Formula, Space group, Theory, Volume [Å³ per atom], measured
triclinic Cs2 Cu1 S1 Te3 V1, No. 2, r²SCAN, 36.5, -
monoclinic Al1 F5 H1 K2 O1, No. 3, r²SCAN, 13.8, -
Ni3As, I-4, r²SCAN, 11.7, -
triclinic Mo2 Os1 Te4, No. 2, r2SCAN+rVV10, 25.3, -
tetragonal Ac1 La1 O2 Te1, No. 107, r2SCAN+rVV10, 23.2, -
triclinic As3 Ge1 Li3 Te7, No. 1, r²SCAN, 27.5, -
cubic Li1 Os1 Sn1 Ta1, No. 216, r2SCAN+rVV10, 15.6, -
rhombohedral aluminum monoselenide (AlSe), No. 160, r2SCAN+rVV10, 25.0, -
rhombohedral Ba1 Mn2 O8 V2, No. 148, r2SCAN+U, 13.3, Ba1 Mn2 O8 V2 (I41/acd): volume 13.03 Å³/atom (diffraction)
tetragonal Li1 Se2 Zr1, No. 141, r²SCAN, 19.9, -
hexagonal tungsten trioxide (WO3), No. 184, HSE06, 14.2, WO3 (P21/c): volume 13.22 Å³/atom (diffraction)
TlSc3Te5, C2/m, HSE06, 32.7, -